Simulation summary

Crystal & Space group & Case & Method & Remark & Theoretical electronic band gap [eV] & lab value \\
\hline
cubic FeVSb & - & fixed NbFeSb cell & DFT (PBEsol) & - & 0.31 & - \\
ordered W$_{0.375}$Mo$_{0.625}$ & P2/m & - & DFT (PBE) & - & 0.00 & - \\
ordered Ta$_{0.5}$Nb$_{0.5}$As$_{0.25}$P$_{0.75}$ & C2 & under uniaxial strain of -3% in the [010] direction, other dimensions fixed & DFT (PBE) & - & 0.00 & - \\
PdCrO2 & C2/m & -1.5% uniaxial strain along [010] & HSE03 & - & 0.00 & unstrained PdCrO2 (R-3m): band gap 0 eV (a metal, no gap) \\
SnInTe$_{2}$ & P4/mmm & ε$_{biax}$ = -1% in the (001) plane & r2SCAN meta-GGA & - & 0.00 & - \\
PbZrBa$_{2}$O$_{6}$ & Fm-3m & ε$_{biax}$ = -1.5% in the (111) plane & PBE0@PBE & - & 4.79 & - \\
CaTlScN2 & R3m & - & DFT (PBEsol) & - & 1.83 & - \\
cubic cesium lead bromide & - & under uniaxial strain of -1.2% in the [110] direction & HSE06@PBE & - & 2.34 & - \\
rhombohedral LaFeO3 & R-3c & spins alternating (0001) planes & HSE03 & - & 3.17 & - \\
ZrSiC$_{2}$ & P6$_{3}$mc & ε$_{biax}$ = +2% in the (0001) plane & DFT (PBEsol) & - & 0.88 & - \\
ordered TiS$_{0.5}$Se$_{1.5}$ & P3m1 & fixed Mo$_{2}$SSe$_{3}$ cell & PBE+D3(BJ) & - & 0.00 & - \\
ordered Ta$_{0.5}$Nb$_{0.5}$MoSe$_{4}$ & - & 2D slab, uniaxially strained in-plane by -0.75%, normal to a shortest lattice vector & DFT (PBE) & - & 0.00 & - \\
CrMo$_{2}$Zr$_{3}$N$_{6}$ & P3m1 & - & HSE06 hybrid DFT & not the ground state & 0.00 & - \\
ZnCdMgO$_{3}$ & P-3m1 & ε$_{biax}$ = +1% in the (11-20) plane & HSE06 hybrid DFT & - & 2.48 & - \\
B2O3 & R-3c & - & PBE0@PBE & - & 7.44 & B2O3 (α, hexagonal, P3121): band gap 9.0 eV \\
Bi2O2S & I4/mmm & - & PBE0@PBE & - & 2.10 & - \\
ordered Zr$_{0.5}$Hf$_{0.5}$S$_{2}$ & R-3m & - & DFT-LDA & - & 0.00 & - \\
SnSi$_{2}$Ge$_{3}$ & I-4m2 & - & HSE06 hybrid DFT & - & 0.78 & - \\
cubic tantalum nitride & - & - & revPBE & - & 0.00 & band gap 0 eV (NaCl type, a metal, no gap) \\
Pd$_{5}$Co$_{2}$Fe$_{3}$ & C2/m & ε$_{biax}$ = -0.8% in the (100) plane & DFT-LDA & - & 0.00 & - \\
Al$_{2}$InP$_{3}$ & Imm2 & - & HSE06@PBE & - & 2.25 & - \\
Ca$_{4}$CTeI$_{2}$ & C2/m & - & HSE06@PBE & - & 1.78 & - \\
Sn$_{2}$GeSeTe$_{2}$ & P3m1 & - & HSE06 hybrid DFT & - & 0.61 & - \\
La$_{2}$Sb & I4/mmm & - & PW91 & - & 0.00 & band gap 0 eV (a metal, no gap) \\